DFT results

formula & space group & system & theory & remark & result & measured \\
\hline
Br2Sr & Fm-3m & cell parameters taken from BaBr2 & HSE06 & without LO-TO splitting & highest-frequency Γ mode without LO–TO splitting 89 1/cm & - \\
AgCdInSe3 & Cm & - & r2SCAN & - & computed VBM–CBM gap 0.20 eV & - \\
LiNi2IO6 & R3 & - & PBEsol+SOC & - & net magnetization 0.00 μ_B/atom & - \\
BaNi3 & R-3m & under uniaxial strain of -2% in the [0001] direction & OFR2 & - & mean density of states in a window of roughly ±0.2 eV centred on EF 0.854 states/eV per atom; avg. Fermi velocity vF 2.935 10⁵ m/s; strain energy per atom 3.530 meV atom⁻¹; σ (uniaxial, tension positive) -2.655 GPa & - \\
N5Ta2VZr2 & P-6m2 & cell parameters taken from Ta2Nb2VN5 & r2SCAN & - & phonon contribution to the basal-plane electrical resistivity at 300 K 27.33 micro-ohm cm; phonon-induced electrical resistivity in the c direction at 300 K 113.3 micro-ohm cm; λep 0.410; electron mean free path λ (300 K) 5.435 nm & - \\
YNbGe & P4/nmm & - & HSE06 & - & atomic volume 21.1 Å³ per atom & - \\
AsO4Sb & I41/a & - & PET-OMAD-S (machine-learned potential) & - & atomic volume 12.2 Å³ per atom & AsO4Sb (P21/m): volume 14.65 Å³/atom (diffraction) \\
Ru5Si4Ta & P4/mmm & at 4 GPa & AM05+SOC & - & computed VBM–CBM gap 0.00 eV & - \\
Al4MgSr & P6/mmm & under uniaxial strain of +1% in the [11-20] direction & rVV10 & doubtful: the k-mesh, or the interpolation on it, may be too coarse & strain energy per atom 0.253 meV atom⁻¹; σ (uniaxial, tension positive) 0.456 GPa & - \\
Ba2LaO6Ta & R-3 & biaxial ε∥ = +1.2%, (10-10) plane & MACE-MPA-0 (machine-learned potential) & without LO-TO splitting & highest-frequency Γ mode without LO–TO splitting 729 1/cm & - \\
Zr3Pd4P4 & I-42m & - & LDA & - & mean density of states in a window of roughly ±0.4 eV centred on EF 0.331 states/eV per atom & - \\
BRu3V & Pm-3m & - & LDA & - & E_form 0.00 eV per atom & - \\
AgLaPdSr & Amm2 & - & HSE06 & doubtful: it includes the strain energy of another functional's geometry & E_form -0.51 eV per atom & - \\
GdSnC & P4/nmm & - & optB86b-vdW+U & doubtful & spin polarization ratio near the Fermi energy -2.82 % & - \\
CTi & P-6m2 & - & r2SCAN+SOC & - & mean density of states in a window of roughly ±0.2 eV centred on EF 0.174 states/eV per atom & - \\
Ag4IrCu & I422 & - & BEEF-vdW & - & E_form 0.32 eV per atom & - \\
cubic antiperovskite Ca3OSn & - & - & MACE-MPA-0 (machine-learned potential) & - & softest optical mode frequency at q = 0 (negative if unstable) 111.2 1/cm & - \\
MgPt2Al & P4/mmm & - & PET-OMAD-S (machine-learned potential) & - & Hill shear modulus 72.02 GPa; VRH Young's modulus 188.4 GPa; C11 249.7 GPa; C12 115.8 GPa; C13 132.8 GPa; C33 212.5 GPa & - \\
Ag2In4Ti & P4/mmm & - & r2SCAN+rVV10 & - & atomic volume 20.8 Å³ per atom & - \\
Bi2S3 & C2/c & - & PET-OMat-S+D3(BJ) (machine-learned potential) & - & atomic volume 27.1 Å³ per atom & Bi2S3 (Pnma): volume 25.35 Å³/atom (diffraction) \\
Cd3SSe2TeZn & Cm & under uniaxial strain of +3% in the [010] direction & HSE06 & - & atomic volume 28.2 Å³ per atom & - \\
GaAl2As2Sb & I-4m2 & - & PBEsol & - & polycrystalline transverse sound velocity 2.847 km/s; Debye temperature from elastic constants 322.8 K & - \\
AuSbSr2 & P4/mmm & - & r2SCAN+D3(BJ) & - & computed VBM–CBM gap 0.00 eV & - \\
KLi2VSe4 & I-42m & - & PET-MAD-S 1.6+D3(BJ) (machine-learned potential) & - & Hill shear modulus 11.66 GPa; VRH Young's modulus 30.65 GPa; C11 53.16 GPa; C12 24.52 GPa; C13 18.00 GPa; C33 31.84 GPa & - \\
Rb2CaSnO4 & P2/m & - & r2SCAN & - & ρ_calc 5.120 g/cc; average nearest-neighbor distance 2.324 Å; cell parameter a 5.899 Å; cell length b 3.369 Å; c 6.723 Å; β angle of the conventional unit cell 107.1 deg & - \\
CdNaRbS2 & I-4m2 & - & LDA & - & direction-averaged hole mass mh (harmonic mean) 0.691 m₀ & - \\
NbTa7 & P4/mmm & - & HISS & - & computed VBM–CBM gap 0.00 eV & - \\
Pb3Se4 & Pbam & - & r2SCAN & - & E_form -0.43 eV per atom & - \\
GaInO6Sc2 & P-3m1 & under uniaxial strain of -3% in the [0001] direction & HSE06 & - & cell parameter a 3.391 Å; c 12.04 Å; ρ_calc 5.130 g/cc; average nearest-neighbor distance 2.050 Å; shortest bond length from O to its first coordination sphere 1.958 Å; longest O bond length in the first coordination shell 2.199 Å & - \\
stannite Cu2CdGeSe4 & I-42m & -0.8% uniaxial strain along [100] & HSE12s & - & computed lowest direct bandgap 1.173 eV; strain energy per atom 0.208 meV atom⁻¹; σ (uniaxial, tension positive) -0.343 GPa & unstrained Cu2CdGeSe4 (I-42m): band gap 1.29 eV (300 K) \\
CaP3Rh4 & P4/mmm & - & PBEsol & - & intrinsic resistivity at 300 K 18.1 micro-ohm cm & - \\
Ag2CaSe2 & P-3m1 & - & RPA@r2SCAN & - & E_form -0.98 eV per atom & - \\